Simulation summary

* RuIr in P-6m2, on the lattice of LiIr: SCAN density of electronic states g(E) within roughly 0.2 eV on either side of the Fermi level 0.815 states/eV per atom
* cubic double perovskite caesium silver indium bromide: WC volume 32.9 A^3/atom
* B1 titanium(IV) carbide: PET-OMAD-S (machine-learned potential) Hill shear modulus 157.2 GPa, polycrystalline Young's modulus (Hill) 396.6 GPa, c11 543.1 GPa, c12 143.8 GPa, c44 133.9 GPa, Poisson's ratio (Voigt–Reuss–Hill average) 0.261 [measured: shear modulus 186 GPa (single crystal, 298 K), Young's modulus 451 GPa (NaCl type, 298 K), C11 514.5 GPa, C12 113 GPa (cubic, single crystal, 298 K), C44 175 GPa, Poisson's ratio 0.19]
* Mo in Im-3m, +1.6% biaxial strain in the (001) plane, other dimensions held: PW91 computed band gap 0.00 eV [measured: unstrained Mo (Im-3m): band gap 0 eV (a metal, no gap)]